First-principles data

r2SCAN run on Rh3ScC (space group Pm-3m), Mg_Sc defect, 1-in-8 replacement (remark: doubtful: the moment doesn't fit the electron count, so bands are partly filled on this k-mesh) finished: net spin moment of the cell = 0.850 μB, largest spin moment on one atom = 0.042 μB
HSEsol+SOC run on CaAu2GaAl, (100) film, about 8 Å thick, with Zn for the outermost Al finished: theoretical band gap = 0.00 eV
rev-vdW-DF2 run on Al5Ti(010) surface (space group C2/m), 17.1 Å thick film finished: density of states within about 0.2 eV of the Fermi level = 0.590 states/eV per atom
HSE06 run on Mo2WNbSe8 (space group Imm2), neutral V_Se defect (site 3 of 4), calculated in a cell of 24 atoms finished: density of states within about 0.4 eV of the Fermi level = 0.226 states/eV per atom
r2SCAN+D3(BJ) run on S4O15I2 (space group P1), Se_I defect (site 1 of 2), 25% Se substitution (remark: doubtful: two programs disagree under rVV10) finished: largest spin moment on one atom = 0.264 μB
r2SCAN run on Zn6STe5 (space group Pm), Hg substituting for Zn (site 5 of 6), 1 in 12 finished: substitution energy = 0.97 eV
HSEsol run on Nb10MoW (space group C2/m) (remark: doubtful: it includes the strain energy of another functional's geometry) finished: energy of mixing from Nb5Mo and Nb5W in the P-3m1 structure = -0.462 meV/atom
r2SCAN run on CaMg4La5 (space group P4/mmm), (110) surface, 11.1 Å film finished: mean distance to the nearest neighbour = 3.394 Å, distance between the film's outermost nuclei = 8.525 Å, shortest distance between two atoms = 3.287 Å
PBEsol run on SZO (SrZrO3) (space group Pmc2_1) finished: onset of strong absorption (10 per μm) = 4.102 eV, reflectance at 589 nm = 15.05 %, refractive index at 589 nm = 2.268, extinction coefficient at 589 nm = 0.000, refractive index at 193 nm = 2.585, extinction coefficient at 193 nm = 1.453
MGGAC run on GeCu2O4 (space group C2/c) finished: largest spin moment on one atom = 0.718 μB [experimental value: GeCu2O4 (I41/amd): ordered moment = 0.89 μB (for Cu, 2 K, neutron powder diffraction)]
PBEsol run on CoIr2Ru3(10-10) surface (space group P-3m1), 9.2 Å thick film finished: work function = 4.95 eV
LDA run on Pb3CdZr5 (space group P6_3/mcm) finished: density of states within about 0.4 eV of the Fermi level = 0.796 states/eV per atom